Calculated properties

r2SCAN gives HfO4Si [Cmmm, No. 65] a density of 7.39 g/cm³, an energy relative to competing phases of 320 meV per atom and a cohesive energy of 6.86 eV/atom. In experiments on HfO4Si (hafnon, zircon type, I41/amd), the density is 7 g/cm³.

r2SCAN predicts that the (111) surface of HfZr4O [C2/c] has a surface energy σ of 1.94 J m-2.

r2SCAN gives copper zinc tungsten oxide (CuZnW2O8) [P1, No. 1] a shear elastic modulus of 53 GPa and a Young's modulus of elasticity of 139 GPa.

r²SCAN+rVV10 gives a (150)-oriented surface of strontium bismuth oxide (Sr3Bi2O) [Cmcm, No. 63] a surface energy σ of 0.61 J m-2.

r2SCAN predicts that the Fe-Pt-Al compound Fe2Pt3Al [Cmmm, No. 65] has a density of 14.27 g/cm³, an energy relative to competing phases of 15 meV per atom, a cohesive energy of 5.57 eV/atom and a density of states at the Fermi energy of 0.41 per eV per atom.

r²SCAN+rVV10 gives yttrium platinum selenide (Y7Pt2Se2) [Imm2, No. 44] a formation energy per atom of -1.27 eV/atom.

HSE06+D3 predicts that gamma-GeTe [Pnma, No. 62] has a formation energy per atom of -0.07 eV/atom. Measurements on GeTe (R3m) find a formation enthalpy of -7.8 kcal/mol (298 K).

Meep, on r²SCAN predicts that TiWN2 [P4/mmm] has a wire-grid extinction ratio (ER) at λ = 365 nm of 11.1 dB and a transmission of the wire grid at 365 nm of 54 %.

r2SCAN gives ordered Cd0.5Zn0.5Se [P-4m2, No. 115] a Fröhlich electron–LO-phonon coupling constant α for the conduction band of 0.392, a large electron polaron binding energy of 10.7 meV, an effective mass of the large electron polaron of 0.116 mₑ, a Fröhlich α_h of 0.86, a hole Fröhlich polaron binding energy E_pol of 23.6 meV and an effective mass of the large hole polaron of 0.647 mₑ.

r2SCAN predicts that scandium beryllium silicide (Sc2BeSi3) [P6/mmm, No. 191] has a calculated band gap of 0.00 eV.

r2SCAN predicts that ZrSi2O6 [C2/c] has a lattice thermal conductivity κ_a at 300 K from r2SCAN BTE calculations of 7.85 W/(m K), a r2SCAN lattice thermal conductivity κ_L in the b direction at 300 K from the phonon Boltzmann equation of 8.04 W/(m K), a κ_ph ∥ c (300 K, BTE, r2SCAN) of 11.96 W/(m K), a r2SCAN BTE mean free path Λ_50 at 50% thermal conductivity accumulation at 300 K of 40.5 nm, a κ_L (avg., isotopically pure, 300 K, r2SCAN-BTE) of 9.16 W/(m K) and a fractional four-phonon contribution to the inverse lifetime of heat-carrying phonons at 300 K from Boltzmann transport theory at the r2SCAN level of 14.6 %.

r²SCANh gives aluminum titanium oxide (Al4TiO8) [C2/m, No. 12] a static k value of 19.2.

HSEsol, of the electrons alone, at long wavelengths gives magnesium zinc telluride (Mg2ZnTe3) [Cc, No. 9] a birefringence Δn of 0.009 and an optical index n of 2.396.

r2SCAN predicts that Sm2Ti2O7 [Fd-3m] has an optical dielectric constant of 5.50, a lowest optical phonon frequency at Γ of -35 cm-1 and a top of the phonon spectrum at Γ with the LO–TO correction applied of 757 cm-1.

r2SCAN predicts that niobium ruthenium boride (NbRuB) [Pmma, No. 51] has a shear elastic modulus of 146 GPa and a Young's modulus of elasticity of 375 GPa.

r²SCAN+rVV10 gives AsCuGa2Te2 [I-4m2, No. 119] a formation energy per atom of -0.34 eV/atom.

r2SCAN gives a (20-1)-oriented surface of mercury gallium selenide (HgGa2Se3) [P21/m, No. 11] a surface energy σ of 0.15 J m-2.

r2SCAN predicts that a (10-11)-oriented surface of chromium gallium carbide (Cr3GaC2) [P63/mmc, No. 194] has a surface energy σ of 1.77 J m-2.

r²SCAN+rVV10 gives tin telluride (Sn3Te4) [R-3m, No. 166] a magnetic moment of 0.00 μ_B/atom.

r²SCAN+U+rVV10 gives rubidium copper oxide (RbCuO2) [Cmcm, No. 63] a magnetic moment of 0.00 μ_B/atom.

HSE06 gives CdCu2GeS2Te2 [C2, No. 5] a calculated smallest valence-to-conduction band separation at the same k-point of 1.13 eV, a calculated fundamental gap including spin–orbit effects of 1.03 eV, a density of 5.42 g/cm³ and an energy relative to competing phases of 30 meV per atom.

r²SCAN+rVV10 predicts that a (001)-oriented surface of calcium bismuth fluoride (Ca2BiF) [P21/c, No. 14] has a surface energy σ of 0.55 J m-2.

PBEsol gives Ba2TiSi2O8 [P4bm] a shear elastic modulus of 33 GPa and a Young's modulus of elasticity of 88 GPa. Experiment gives it a shear modulus of 42.1 GPa (fresnoite, single crystal, 298 K, isotropic average).

HSE06 predicts that BaCdOS [Cmcm] has a mean atomic volume of 21.8 Å3/atom.

r2SCAN predicts that potassium gold oxide (KAuO2) [Pmmm, No. 47] has a mean atomic volume of 15.9 Å3/atom. Experimentally, it has a volume of 15.75 Å³/atom (diffraction).

r2SCAN gives a (10-12)-oriented surface of Ba-Ag-Zn compound BaAgZn [P-6m2, No. 187] a surface energy σ of 0.62 J m-2.

r2SCAN gives potassium tantalum oxide (K2Ta15O32) [P-1, No. 2] a shear elastic modulus of 71 GPa and a Young's modulus of elasticity of 179 GPa.

r2SCAN predicts that a (103)-oriented surface of Ta-Nb-In compound TaNb12In3 [Pmmm, No. 47] has a surface energy σ of 2.25 J m-2.

r²SCAN+rVV10 gives titanium copper oxide (Ti3Cu2O) [P4132, No. 213] a shear elastic modulus of 93 GPa and a Young's modulus of elasticity of 237 GPa.

r2SCAN predicts that ordered ScSe0.75S0.25 [R-3m, No. 166] has an optical transmission window width above the lowest-energy plasmon of 0.00 eV, a photon-energy span of the hyperbolic band of 0.14 eV, a chroma C* of 54, a lightness L* of 74, a CIE a* of -2 and a yellowness (b*) of 54.

r²SCAN, from the Fermi surface predicts that the Sr-Pt-Zn compound SrPtZn [Pnma, No. 62] has a directionally averaged Drude plasma energy of 4.12 eV.

HSE06 predicts that CsNO3 [Pmmn, No. 59] has a calculated smallest valence-to-conduction band separation at the same k-point of 5.21 eV.